## CaPI (space group Fmmm)
PET-OMat-S (machine-learned potential) results
remark: without LO-TO splitting
highest zone-center phonon: 544 cm⁻¹

## wurtzite magnesium sulfide
PBE results
remark: without LO-TO splitting
highest zone-center phonon: 327 cm⁻¹
experiment: MgS (Fm-3m): highest zone-centre phonon = 240 cm⁻¹ (infrared spectroscopy)

## Co₂GeSi (space group P2₁), +1.2% axial strain in the [001] direction
PBEsol results
remark: without LO-TO splitting
highest zone-center phonon: 418 cm⁻¹

## rock-salt niobium carbide
PBE results
remark: without LO-TO splitting
highest zone-center phonon: 521 cm⁻¹
experiment: zone-centre TO phonon = 17 THz (zone-centre optical mode, TO and LO not distinguished)

## 2H-silver indium oxide (space group P6₃/mmc), -1% equibiaxial strain in (0001)
PBE results
remark: without LO-TO splitting
highest zone-center phonon: 609 cm⁻¹
experiment: unstrained AgInO2 (3-layer polytype, R-3m): highest zone-centre phonon = 614 cm⁻¹ (powder, Raman)

## YAg₂ (space group I4/mmm), +2.25% [110]/[001] shear strain
MACE-MPA-0 (machine-learned potential) results
remark: without LO-TO splitting
highest zone-center phonon: 149 cm⁻¹

## zinc-blende mercury selenide, +2.4% equibiaxial strain in (111)
PBEsol results
remark: without LO-TO splitting
highest zone-center phonon: 123 cm⁻¹
experiment: unstrained HgSe (F-43m): highest zone-centre phonon = 132 cm⁻¹ (far-infrared reflectivity)

## AuSn3 (space group Fm-3m)
PET-OMAD-S (machine-learned potential) results
remark: without LO-TO splitting
highest zone-center phonon: 102 cm⁻¹

## HgZnSe₂ (space group R3m)
Stillinger-Weber (force field) results
remark: without LO-TO splitting
highest zone-center phonon: 317 cm⁻¹

## CuPt-ordered Ga₂PAs, biaxially strained by +2% in the (0001) plane, cell otherwise fixed
GFN1-xTB (tight binding) results
remark: without LO-TO splitting
highest zone-center phonon: 292 cm⁻¹

## NbMo₃ (space group Cmmm)
SevenNet-l3i5 (machine-learned potential) results
remark: without LO-TO splitting
highest zone-center phonon: 222 cm⁻¹

## MgZnPI, 2D form
MACE-MPA-0+D3(BJ) (machine-learned potential) results
remark: without LO-TO splitting
highest zone-center phonon: 381 cm⁻¹